First-principles data

With rVV10, we obtain for monoclinic AlGa3Sn4S4 (Pm, no. 6) (at 4.5 GPa) (remark: doubtful: the cells may differ in a second way, such as a distortion that only some of them made, so their differences needn't come from the stated change) a mass per unit volume of 5.112 g/cm³, an average nearest-neighbor distance of 2.440 Å, a minimum first-shell coordination distance d_min of Sn of 2.685 Å, a maximum first-shell bond length around tin of 2.748 Å and a ΔV/V of -11.68 %.

With PBEsol+U+D3(BJ), we obtain for tetragonal LaKF4 (P4/mmm, no. 123) a Voigt–Reuss–Hill shear modulus of 31.72 GPa, an aggregate Young's modulus Y (VRH) of 81.57 GPa, an elastic stiffness constant C11 of 133.1 GPa, an elastic stiffness constant C12 of 48.31 GPa and an elastic stiffness constant C13 of 35.74 GPa.

With r2SCAN0, we obtain for monoclinic Al2Se3S2 (Cm, no. 8) (+2% uniaxial strain along [010]) a calculated bandgap of 3.7 eV.

With HISS, we obtain for Ba2Cu2Cd2Te5 (P1) (P1 order with 59% unlike pairs) a calculated bandgap of 1.7 eV.

Calculations on trigonal Ti2TaV3C4 (P-3m1, no. 164) (at 12 GPa) with mBEEF yield a magnetization M of 0.2 μB/atom.

With PET-OMat-S (machine-learned potential), we obtain for tetragonal WAu7 (I4/mmm, no. 139) an elastic stiffness constant C44 of 47.47 GPa, a Poisson's ratio (Voigt–Reuss–Hill average) of 0.418, a longitudinal wave velocity of the polycrystalline aggregate of 3.217 km s⁻¹, a polycrystalline shear wave velocity of 1.209 km s⁻¹ and a Debye temperature derived from elastic moduli of 156.8 K.

With vdW-DF, we obtain for tetragonal BaSrFe2O6 (P4/mmm, no. 123) (+4.5% shear strain between [001] and [100]) a density of electronic states g(E) within roughly 0.2 eV on either side of the Fermi level of 0.223 states/eV per atom and a maximum atom-resolved spin moment of 2.910 μ_B.

Calculations on Nb2Rh3 (Immm) with GGA-PBEsol yield a volume of 15 Å³ per atom.

With r²SCAN, we obtain for monoclinic ScBiO3 (Cc, no. 9) (-0.75% uniaxial strain along [001]) an effective mass of electrons of 0.50 m0.

Calculations on CdGe2 (R-3m) with r²SCAN yield a volume of 22 Å³ per atom.

With vdW-DF-cx, we obtain for trigonal TaMoW2Co8 (P3m1, no. 156) (remark: doubtful: it includes the strain energy of another functional's geometry) a heat of formation of -0.1 eV atom⁻¹.

When Eu4Sb2O (I4/mmm) is measured, a = 4.919, c = 17.124 Å. With GGA-PBEsol, we obtain for tetragonal Eu4Sb2O (I4/mmm, no. 139) a unit cell dimension a of 4.766 Å, a unit-cell parameter c of 16.49 Å, a mass per unit volume of 7.692 g/cm³, an average nearest-neighbor distance of 2.724 Å, a minimum first-shell coordination distance d_min of O of 2.383 Å and a maximum first-shell bond length around oxygen of 2.383 Å.

Calculations on HfSn2S4Se2 (Cm) with PET-MAD-S 1.6+D3(BJ) (machine-learned potential) yield a heat of formation of -0.9 eV atom⁻¹.

With GGA-PBEsol, we obtain for MnAg5 (Cmmm) a longitudinal wave velocity of the polycrystalline aggregate of 4.058 km s⁻¹, a polycrystalline shear wave velocity of 1.911 km s⁻¹ and a Debye temperature derived from elastic moduli of 252.2 K.

Calculations on Na2NiSnO4 (P2/m) (spins parallel) with GGA-PBEsol yield a magnetization M of 0.2 μB/atom.

Calculations on SrMoTeO6 (P312) (on the lattice of SrMnTeO6) with HSE yield an effective mass of electrons of 2.32 m0.

When GeBr4 (P21/c) at ambient pressure is measured, the volume is 34.68 Å³/atom (93 K, diffraction). With r2SCAN+D3(BJ)-ATM, we obtain for tetragonal GeBr4 (I-42m, no. 121) (at 3 GPa) a volume of 28 Å³ per atom.

With GGA-PBEsol, we obtain for hexagonal NbNi7 (P-6m2, no. 187) an elastic stiffness constant C33 of 406.3 GPa, an elastic stiffness constant C44 of 70.06 GPa, a Poisson's ratio (Voigt–Reuss–Hill average) of 0.333, a longitudinal wave velocity of the polycrystalline aggregate of 6.073 km s⁻¹, a polycrystalline shear wave velocity of 3.037 km s⁻¹ and a Debye temperature derived from elastic moduli of 454.1 K.

With HISS, we obtain for orthorhombic Y6Au4AlGa (Pmmm, no. 47) (remark: doubtful: it includes the strain energy of another functional's geometry) an energy difference ΔE with respect to the I4/mmm ordered configuration of -3.085 meV atom⁻¹.

Calculations on hexagonal Zr2Ir2GaAl (P-6m2, no. 187) with GGA-PBEsol (remark: doubtful: it relaxed to a cell whose proportions differ from the given one's by over 8%) yield a volume of 16 Å³ per atom.

With r²SCAN, we obtain for orthorhombic TiCuGa2 (Cmcm, no. 63) (on the lattice of ScCuGa2) an average nearest-neighbor distance of 2.564 Å and a ⟨d⟩ from the Ti site to its 17 NNs of 3.099 Å.

With SevenNet-l3i5 (machine-learned potential), we obtain for trigonal CrMoCN (P3m1, no. 156) (-1% biaxial strain in the (0001) plane) a volume of 10 Å³ per atom.

With r²SCAN, we obtain for monoclinic Ba2Zn2PSbO (Cm, no. 8) a heat of formation of -1.3 eV atom⁻¹.

With GGA-PBEsol, we obtain for tetragonal Mg3Au4Al (I4/mmm, no. 139) a heat of formation of -0.6 eV atom⁻¹.